First-principles data

At the r2SCAN+D3(BJ) level, Te substituting for S (site 7 of 8) in HfNbSn2S8 (P3m1) (1 in 24) shows an a of 3.608 Å, a unit cell dimension c of 24.08 Å, an avg. dopant–NN distance (3 neighbors) of 2.840 Å and a lattice volume change on a per-atom basis of 2.345 %.
At the r²SCAN level, Hf replacing Zr (8-fold site) in Zr5Ge3N (P63/mcm, #193) (10% Hf) shows an a of 7.984 Å, a unit cell dimension c of 5.652 Å, an avg. dopant–NN distance (8 neighbors) of 2.805 Å and a lattice volume change on a per-atom basis of -0.429 %.
According to r²SCAN, Co6Hf2B (Fm-3m, #225) has an a of 7.485 Å, a density ρ of 11.43 g/cm³, a mean nearest-neighbour (NN) spacing of 2.105 Å and a shortest interatomic distance of 1.949 Å.
At the r²SCAN level, diamond-cubic Ge (Fd-3m) shows an a of 5.675 Å. When it is measured, a = 5.66 Å.
At the r²SCAN level, Ge replacing Si (next to 5 Si, 4 V and 1 W) in W2V2TaSi10 (I4/mmm, #139) (10% Ge) shows an a of 3.198 Å, a unit cell dimension c of 39.51 Å, an avg. dopant–NN distance (10 neighbors) of 2.632 Å and a lattice volume change on a per-atom basis of 1.306 %.
At the r²SCAN level, Au replacing Ag (site 1 of 5) in Sn3AlAg12 (P4/mmm, #123) (4.17% Au) (remark: doubtful: differences from other cells or methods may come from unequal k-meshes, smearings or other settings) shows an a of 4.182 Å and a unit cell dimension c of 16.72 Å.
According to GGA-PBEsol, Rh5Fe4Mg (P4/mmm, #123) has an a of 2.982 Å, a unit cell dimension c of 15.04 Å, a density ρ of 9.463 g/cm³, a mean nearest-neighbour (NN) spacing of 2.563 Å and a shortest interatomic distance of 2.525 Å.
According to HSE06+D3, CdV2Br6 (C2/m, #12) (remark: not the ground state) has an a of 14.42 Å, a b lattice parameter of 3.880 Å, a unit cell dimension c of 9.276 Å, a density ρ of 4.604 g/cm³, a mean nearest-neighbour (NN) spacing of 2.663 Å and an interaxial angle β in the conventional cell of 105.4 degrees.
According to r²SCAN, P replacing N in V3AsN (Cmcm, #63) (1 in 6) has an a of 3.201 Å, a b lattice parameter of 10.10 Å, a unit cell dimension c of 7.584 Å, an avg. dopant–NN distance (6 neighbors) of 2.239 Å and a lattice volume change on a per-atom basis of 3.553 %.
According to r²SCAN, Ni replacing Ru in NbRuSr2O6 (Fm-3m, #225) (1 in 4) has an a of 7.941 Å, an avg. dopant–NN distance (6 neighbors) of 1.980 Å and a lattice volume change on a per-atom basis of -0.932 %.
At the GGA-PBEsol level, PtPu (Cmcm, #63) shows an a of 3.835 Å, a b lattice parameter of 10.62 Å and a unit cell dimension c of 4.252 Å.
According to r²SCAN, Pb replacing As in FeZr6As2 (P-62m, #189) (1 in 6) has an a of 7.581 Å, a unit cell dimension c of 3.577 Å, an avg. dopant–NN distance (9 neighbors) of 3.000 Å and a lattice volume change on a per-atom basis of 2.216 %.